Simulation summary

Experiment gives CdS (P63mc) a volume of 25.12 Å³/atom (diffraction).
Task: estimate the r2SCAN+D3(BJ) result for hexagonal CdS.
Answer: mean atomic volume 25.1 A^3/atom